Computed values

| Compound | Space group | System | experiment | Theory | Remark | Result |
|---|---|---|---|---|---|---|
| 1T-TaS2 | P-3m1 | sheet, 1 layer | - | r²SCAN+D3(BJ) | - | density of states within about 0.2 eV of the Fermi level 0.514 states/eV per atom |
| Co$_{6}$NbTa | Fm$\bar{3}$m, cubic | - | - | PBEsol | - | density of states within about 0.4 eV of the Fermi level 1.080 states/eV per atom |
| MgGeO$_{3}$ (magnesium metagermanate) | C2/m, monoclinic | (100) slab, 21.3 Å thick layer | - | PBEsol | - | ionization energy 6.62 eV |
| NiAl3 | R-3m | (11-20) surface, 4.2 Å film | - | PBEsol | - | surface energy 1.49 J/m2 |
| GaNbO$_{4}$ (gallium niobate) | I$\bar{4}$m2, tetragonal | (100) slab, 3.8 Å thick layer | - | BLYP | - | calculated band gap 3.89 eV |
| NiTe$_{2}$ (nickel ditelluride) | Pa$\bar{3}$, cubic | chromium atom occupying a nickel lattice site, on 1 of 8 sublattice sites | - | PBEsol | doubtful | substitution energy 0.75 eV |
| NbWSe4 | Pmn21 | sheet, 2 layers | - | PBE+D3(BJ) | - | work function 5.43 eV |
| Al$_{3}$In$_{3}$Sb$_{4}$As$_{2}$ | Cm, monoclinic | - | - | mBJ | - | calculated band gap 0.66 eV |
| In$_{2}$Al$_{2}$P$_{2}$AsSb | Pmm2, orthorhombic | - | - | LDA | - | hole mass (harmonic mean over directions) 0.152 m_e; shear modulus (Hill average) 34.64 GPa; Young's modulus (Hill average) 88.76 GPa; highest zone-centre vibration of the computed cell 389.8 cm⁻¹; Poisson's ratio (Hill average) 0.281; Vickers hardness (empirical estimate) 5.230 GPa |
| AlAs (aluminum arsenide) | - | (110) slab, 18.1 Å thick layer | AlAs (F-43m): ionisation energy 6 eV | PBE | - | ionization energy 5.19 eV |
| GaCuSTe(11$\bar{2}$0) slab | R3m, rhombohedral | 7.9 Å thick layer | - | PET-OMAD-S+D3(BJ) (machine-learned potential) | - | surface energy 0.59 J/m2 |
| LuScO$_{3}$ (lutetium scandate) | P3m1, trigonal | titanium atom occupying a scandium lattice site, on 1 of 6 sublattice sites | - | LDA | - | lattice constant a 3.422 Å; lattice constant c 5.484 Å; mean distance from the doped site to its 4 nearest neighbours 1.982 Å; change in volume per atom -0.743 % |
| PdSr$_{2}$O$_{3}$ | Immm, orthorhombic | iron atom occupying a palladium lattice site, on 1 of 5 sublattice sites | - | LAK | doubtful: it includes the strain energy of another functional's geometry | substitution energy -1.56 eV |
| Ti$_{3}$GaBe$_{2}$ | P$\bar{3}$m1, trigonal | - | - | PBEsol | - | lattice constant a 4.228 Å; lattice constant c 5.193 Å; density 4.780 g/cm³; mean distance to the nearest neighbour 2.552 Å; shortest distance between two atoms 2.531 Å |
| MoWS$_{3}$Se | Cm, monoclinic | freestanding sheet, 3L | - | PBE | doubtful | electron affinity 4.88 eV |
| Al$_{8}$MoTi$_{3}$ | Imm2, orthorhombic | gallium atom occupying an aluminum lattice site (site 5 of 8), 12.5% Ga doping | - | r2SCAN | - | density of states within about 0.4 eV of the Fermi level 0.507 states/eV per atom |
| InTiO$_{3}$ | R3c, rhombohedral | - | - | PBE | - | density of states within about 0.4 eV of the Fermi level 0.380 states/eV per atom |
| C | R-3m | sheet, 5 layers | C (graphene monolayer, P63/mmc): work function 4.65 eV (monolayer, ultraviolet photoemission spectroscopy) | r2SCAN | - | work function 4.35 eV |
| CuNi(11$\bar{2}$0) slab | P$\bar{6}$m2, hexagonal | 7.4 Å thick layer | - | r2SCAN | - | work function 4.38 eV |
| B$_{2}$SbP | P$\bar{4}$m2, tetragonal | - | - | LDA | - | volume 14.2 Å³/atom |
| Hg$_{3}$Cd$_{3}$S$_{2}$Se$_{4}$ | P3m1, trigonal | neutral mercury vacancy defect (site 1 of 3), supercell size: 36 atoms | - | r2SCAN | doubtful: the moment doesn't fit the electron count, so bands are partly filled on this k-mesh | net spin moment of the cell 0.888 μB; largest spin moment on one atom 0.116 μB |
| HfO$_{2}$ (hafnia) | P2$_{1}$2$_{1}$2, orthorhombic | - | - | PBEsol | - | lattice constant a 5.096 Å; lattice constant b 5.127 Å; lattice constant c 4.875 Å |
| GaSe | P-6m2 | sheet, 2 layers | GaSe (P-6m2): ionisation energy 5.4 eV (ultraviolet photoemission in ultrahigh vacuum) | HSE06@PBE | - | ionization energy 5.83 eV |
| AuMg$_{5}$ | R32, rhombohedral | neutral magnesium vacancy defect (next to 2 Au and 10 Mg), supercell size: 24 atoms | - | r2SCAN | - | mean outward shift of the defect site's first shell of neighbours -0.046 Å; largest shift of a host atom 0.240 Å |
| SiSn | Pmma | (100) surface, 12.4 Å film, hydrogen-capped | - | LDA | - | ionization energy 4.54 eV |
| Ga$_{3}$Zr | I4/mmm, tetragonal | - | a = 3.971, c = 8.729 Å (diffraction) | PBEsol | - | lattice constant a 3.867 Å; lattice constant c 9.045 Å |
| Ga3AlO6 | R3 | - | - | PBE | - | lattice constant a 5.001 Å; lattice constant c 13.50 Å |
| AlB$_{2}$P$_{3}$(11$\bar{2}$0) slab | P3m1, trigonal | 8.5 Å thick layer | - | HSEsol | - | calculated band gap 1.09 eV |
| Ba$_{2}$N (dibarium nitride) | R$\bar{3}$m, rhombohedral | (11$\bar{2}$0) slab, 5.9 Å thick layer | - | LDA | - | density of states within about 0.2 eV of the Fermi level 0.521 states/eV per atom |
| LaNi$_{2}$B$_{2}$C (lanthanum nickel borocarbide) | I4/mmm, tetragonal | neutral boron vacancy defect, supercell size: 30 atoms | - | PBEsol | - | mean outward shift of the defect site's first shell of neighbours 0.012 Å; largest shift of a host atom 0.054 Å |
| NbW3S5Se3 | Cm | neutral S-on-Se antisite (next to 3 W), 24-atom cell | - | rev-vdW-DF2 | doubtful | density of states within about 0.4 eV of the Fermi level 0.256 states/eV per atom |
| AlInSb$_{2}$ | P3m1, trigonal | neutral antimony vacancy defect (next to 1 Al and 3 In), supercell size: 36 atoms | - | HSE06 | doubtful: the k-mesh, or the interpolation on it, may be too coarse | net spin moment of the cell 1 μB; largest spin moment on one atom 0.065 μB |